* ordered LuTe₀.₅S₀.₅ [R3m]: PET-MAD-S 1.6 (machine-learned potential) (remark: without LO-TO splitting) highest zone-center phonon frequency 293 cm⁻¹
* Ca₃Zn₂Ga [P4/mmm], biaxial ε∥ = -1%, (100) plane: hybrid DFT (HSE06) (remark: without LO-TO splitting) highest zone-center phonon frequency 187 cm⁻¹
* Mg₂LaHgP₃ [P6₃/mmc], -1.2% uniaxial strain parallel to [112̄0]: DFT (PBEsol) (remark: doubtful: differences from other cells or methods may come from unequal k-meshes, smearings or other settings; without LO-TO splitting) highest zone-center phonon frequency 362 cm⁻¹
* ordered Zn₀.₅Cd₀.₅Se [P4/mmm]: PET-OMat-S (machine-learned potential) (remark: without LO-TO splitting) highest zone-center phonon frequency 177 cm⁻¹
* La2NiCuC [P4/mmm]: PET-OMat-S (machine-learned potential) (remark: without LO-TO splitting) highest zone-center phonon frequency 770 cm⁻¹
* BaBeGeO₄ [Cm]: DFT (PBEsol) (remark: without LO-TO splitting) highest zone-center phonon frequency 861 cm⁻¹
* NbRuCo2 [P4/mmm]: DFT (PBEsol) (remark: without LO-TO splitting) highest zone-center phonon frequency 239 cm⁻¹
* ordered BBr₀.₅I₂.₅ [Pm], at 2 gigapascals: HSE06+D3 (remark: without LO-TO splitting) highest zone-center phonon frequency 779 cm⁻¹
* InB₄NAs₄ [R3m]: PET-MAD-S 1.6 (machine-learned potential) (remark: without LO-TO splitting) highest zone-center phonon frequency 918 cm⁻¹
* Pb₂GeO₄ (lead orthogermanate) [P1], using the SnPb₂O₄ cell parameters: r2SCAN+rVV10 (remark: without LO-TO splitting) highest zone-center phonon frequency 677 cm⁻¹
* CN [Pnnm], biaxial ε∥ = -3%, (010) plane: DFT (PBEsol) (remark: without LO-TO splitting) highest zone-center phonon frequency 1426 cm⁻¹ [experimental value: unstrained CN (Pbca): highest zone-centre phonon 2340 cm⁻¹ (20 K, Raman spectroscopy)]
* NaBC [P6₃/mmc], biaxial ε∥ = -3%, (0001) plane: r2SCAN+D3(BJ)-ATM (remark: without LO-TO splitting) highest zone-center phonon frequency 1222 cm⁻¹
* SrCO₃ (strontium carbonate) [R3m], +2% uniaxial strain parallel to [11̄00]: DFT (r2SCAN) (remark: without LO-TO splitting) highest zone-center phonon frequency 1440 cm⁻¹ [experimental value: unstrained SrCO3 (Pnma): highest zone-centre phonon 1546 cm⁻¹ (298 K, Raman spectroscopy)]
* PtZn₂ [P3̄m1]: CHGNet 0.3.0 (machine-learned potential) (remark: without LO-TO splitting) highest zone-center phonon frequency 204 cm⁻¹
* AuAsTe₄ [C2/m], at 6 gigapascals: PET-OMat-S (machine-learned potential) (remark: without LO-TO splitting) highest zone-center phonon frequency 148 cm⁻¹
* ordered SrAuGe₀.₅Si₀.₅ [P4mm]: PET-OMat-S (machine-learned potential) (remark: without LO-TO splitting) highest zone-center phonon frequency 217 cm⁻¹
* ordered SrMgZnSi₁.₅Ge₀.₅ [C2]: DFT (r2SCAN) (remark: without LO-TO splitting) highest zone-center phonon frequency 383 cm⁻¹
* Cs₄TlCl₅ [I4]: SevenNet-l3i5+D3(BJ) (machine-learned potential) (remark: without LO-TO splitting) highest zone-center phonon frequency 130 cm⁻¹
* RbSrCaO₆I [R3]: r2SCAN+D4 (remark: without LO-TO splitting) highest zone-center phonon frequency 728 cm⁻¹
* Hf₂PtSe₃Te₃ [Cm], -2% uniaxial strain parallel to [010]: rVV10 (remark: without LO-TO splitting) highest zone-center phonon frequency 206 cm⁻¹
* SnSi₄C [Imm2], at 12 gigapascals: DFT (r2SCAN) (remark: without LO-TO splitting) highest zone-center phonon frequency 621 cm⁻¹
* Fe₂Si (diiron silicide) [P3̄m1]: DFT (PBEsol) (remark: without LO-TO splitting) highest zone-center phonon frequency 373 cm⁻¹
* H₂SeCl [P1]: r2SCAN+D3(BJ) (remark: without LO-TO splitting) highest zone-center phonon frequency 2480 cm⁻¹
* Ba₂AuIn₃ [Cm], biaxial ε∥ = +3%, (001) plane: DFT (PBEsol) (remark: without LO-TO splitting) highest zone-center phonon frequency 125 cm⁻¹